Calculated properties

Compound & Symmetry & System & Functional & Remark & Atomic volume [Å³/atom] & measured \\
\hline
ordered Sc$_{0.5}$In$_{0.5}$N & R-3m & +2% equibiaxial strain in (0001) & PBE & - & 13 & - \\
Ge & - & - & PBE & - & 24 & volume = 22.64 Å³/atom (298 K, diffraction) \\
V & Im-3m & under 5 GPa pressure & PET-OMAD-S (machine-learned potential) & - & 13 & V (Im-3m) at ambient pressure: volume = 13.85 Å³/atom (diffraction) \\
Ti3SiO8 & Cmmm & - & rigid-ion Morse (force field) & - & 10 & - \\
Mn$_2$IrCo & C2/m & under 7.5 GPa pressure & MACE-MPA-0 (machine-learned potential) & not the ground state & 12 & - \\
LaScFe4 & F-43m & +1% uniaxial strain along [001] & PBEsol & - & 15 & - \\
TiPt2Se6 & P-3m1 & - & PBE+D3(BJ) & - & 20 & - \\
TiGe & F-43m & - & r2SCAN & - & 25 & - \\
Mg3PAs & Cmme & - & MACE-MPA-0 (machine-learned potential) & - & 23 & - \\
GaInAsSb & R3m & - & PBEsol & - & 28 & - \\
3C-SiC & F-43m & +2% biaxial strain in the (001) plane & Tersoff (force field) & - & 11 & unstrained SiC (F-43m): volume = 10.35 Å³/atom (diffraction) \\
ordered Hf$_{0.25}$Zr$_{0.75}$O$_2$ & C2/m & - & PBEsol & - & 13 & - \\
Nb$_3$AlC$_2$ & P6$_3$/mmc & - & PET-OMat-S (machine-learned potential) & - & 14 & - \\
312 MAX phase Ti$_3$C$_2$Ge & - & +1.5% equibiaxial strain in (0001) & AM05 & - & 12 & - \\
ordered Ga$_{0.5}$Al$_{0.5}$N & P3m1 & ordering with P3m1 symmetry, 33% of pairs unlike & PBE+D3 & - & 11 & - \\
ordered HfSn$_{0.5}$Ge$_{0.5}$O$_4$ & Cmmm & - & r2SCAN & - & 12 & - \\